DFT results

1. RuIr<sub>2</sub>Cu<sub>2</sub>Al<sub>4</sub> (space group C2, No. 5), point defect Fe<sub>Ru</sub>, 1 of 4 replaced: r²SCAN lattice constant a 5.688 Å, lattice constant b 5.689 Å, lattice constant c 9.150 Å, mean distance from the doped site to its 8 nearest neighbours 2.435 Å, change in volume per atom -0.781 %
2. TlC<sub>4</sub>O<sub>2</sub>F<sub>2</sub> (space group P-1, No. 2): GGA-PBEsol lattice constant a 3.783 Å, lattice constant b 6.872 Å, lattice constant c 10.10 Å; vs expt.: a = 3.718, b = 6.76, c = 10.202 Å (293 K, X-ray diffraction, on the paper's own axes)
3. NbGaF<sub>6</sub> (space group Fm-3m, No. 225): GGA-PBEsol lattice constant a 8.974 Å, density 2.542 g/cm³, mean distance to the nearest neighbour 1.990 Å, shortest distance between two atoms 1.905 Å
4. Mn<sub>2</sub>FePt<sub>2</sub>Ni<sub>7</sub> (space group Cmmm, No. 65): r²SCAN lattice constant a 5.155 Å, lattice constant b 15.50 Å, lattice constant c 3.610 Å